How well do first-principles methods describe CuC6O6S2F4·6H2O (P-1)?

Volume. Calculations give 9.8 Å³/atom with r2SCAN+rVV10. Measurements give 10.48 Å³/atom (153 K, diffraction).